First-principles data

Ta3W5 [Im-3m], neutral N interstitial, 32-atom cell; r2SCAN; greatest distance moved by any host atom: 0.304 Å
(11-20) FeCo3Pd2 surface [P3m1], film 7.8 angstroms in thickness; HSE06; computed electronic band gap: 0.00 eV
BaInTeO6 [P312]; MS0; density of states within about 0.2 eV of the Fermi energy: 1.020 states/eV per atom
Hf2MoO6 [C2/m], vanadium substitutional on Hf, 25% V-doped; r2SCAN; computed largest energy gap near the Fermi level: 1.166 eV; computed ε(lowest unoccupied) − ε(highest occupied): 0.015 eV
Au7Zn2Ga2 [Imm2]; r2SCAN+SOC; density of states within about 0.4 eV of the Fermi energy: 0.272 states/eV per atom
(001) Al2V2O7 surface [C2/c], film 4.8 angstroms in thickness; PBEsol; maximum local spin moment: 0.771 μ_B
La6CoTe2 [P31m], Ba substitutional on La (Ba_{La}) (13-fold site), 1 of 18 replaced; PBEsol; energy of substitution: 0.47 eV
Sn4SeS3Te4 [Cm]; rVV10; volume per atom: 30.8 Å3/atom
Hf2N2O [I4/mmm], P substitutional on O (P_{O}), 1 of 5 replaced; r2SCAN; total magnetization of the cell: 0.999 μ_B; maximum local spin moment: 0.348 μ_B
Rb2Te5 [C2/m], neutral missing Rb atom (v_{Rb}), cell size N_atoms = 28; r2SCAN; mean outward relaxation of the nearest neighbours around the defect: -0.022 Å; greatest distance moved by any host atom: 0.197 Å
Y3PSb2 [I4/mmm], (100) surface, 10.5 Å film; r2SCAN; ⟨dNN⟩: 2.893 Å; separation of the film's two opposite outermost atomic planes: 9.113 Å; minimum atomic pair distance r_min: 2.766 Å
PtS2 [Pbca], sheet, 1 layer; SCAN+rVV10; electron affinity: 3.59 eV
TaNb4Cu4Si4 [I4/m], Fe substitutional on Cu (Fe_{Cu}), 1 of 8 replaced; LDA (remark: doubtful: it includes the strain energy of another functional's geometry); energy of substitution: 0.34 eV
La2Ni3P4 [P-4m2], Co substitutional on Ni (Co_{Ni}) (site 3 of 3), 1 of 12 replaced; HSE06 (remark: doubtful: it includes the strain energy of another functional's geometry); energy of substitution: 1.21 eV
rock-salt titanium carbide; PBEsol; compression modulus: 267 GPa [expt.: bulk modulus 240 GPa]
MgCo6P4 [P-6m2], C substitutional on P (C_{P}) (9-fold site), 1 of 12 replaced; r2SCAN; energy of substitution: 3.06 eV
Ba2SrCa [P4/mmm]; rMS-RPBEl; density of states within about 0.4 eV of the Fermi energy: 1.546 states/eV per atom
Co2NiCu2 [R-3m], (10-11) surface, 6.4 Å film; vdW-DF2; net spin moment: 0.82 μ_B/atom
Mo3Ga2B2 [Immm]; LDA (remark: doubtful: it includes the strain energy of another functional's geometry); alloy formation enthalpy from the Immm parent compounds Mo3B4 and Mo3Ga4: 295.9 meV atom⁻¹
CuAsF5 [C2/c], sheet, 2 ML; rVV10 (remark: not the ground state; doubtful); effective mass of electrons: 2.07 m_0
Pd4Zn2GaSn [P4/mmm], Ni substituting for Zn (14-fold site), 1 in 8; PBEsol; energy of substitution: 0.38 eV
NbRh5, (100) film, thickness: approx. 8 Å; r2SCAN; density of states within about 0.2 eV of the Fermi energy: 1.266 states/eV per atom
AgZnGaTe3 [Cm], (010) surface, 4.3 Å film; r2SCAN; surface energy: 0.23 J m⁻²
(10-10) Hf2Ni4ZnGa surface [P-3m1], film 10.5 angstroms in thickness; HSE06; density of states within about 0.2 eV of the Fermi energy: 0.424 states/eV per atom
strontium arsenide [C2/m], Se substitutional on As (Se_{As}), 1 of 14 replaced; LDA (remark: doubtful); total magnetization of the cell: 0.007 μ_B; maximum local spin moment: 0.001 μ_B
Sc10Ga3As3 [P-62m], Ti substituting for Sc (next to 3 As, 3 Ga and 2 Sc), 5% Ti; HSE06 (remark: doubtful: the average over energy may be far from the value at the Fermi level itself, and can even change the other way); density of states within about 0.4 eV of the Fermi energy: 0.463 states/eV per atom
La2Ni3ZnSi4 [P-4m2], neutral missing Si atom (v_{Si}) (site 3 of 3), 30-atom supercell, elemental reference states; r2SCAN; E_f: 2.58 eV
AuAg4, (110) film, ≈9-Å-thick layer, film plane {210} in the underlying cubic frame; BEEF-vdW; computed electronic band gap: 0.00 eV
TiNb11 [P2/m]; HSEsol; computed electronic band gap: 0.00 eV
SrCaNi3 [P3m1]; r2SCAN; density of states within about 0.2 eV of the Fermi energy: 0.820 states/eV per atom
Nb3W4Mo [P4mm], (110) surface, 6.7 Å film; HSE06 (remark: doubtful: it includes the strain energy of another functional's geometry); surface energy: 3.27 J m⁻²
(110) Nb5Mo3 surface [P4/mmm], film 9.1 angstroms in thickness; HSE06 (remark: doubtful: it includes the strain energy of another functional's geometry); surface energy: 2.62 J m⁻²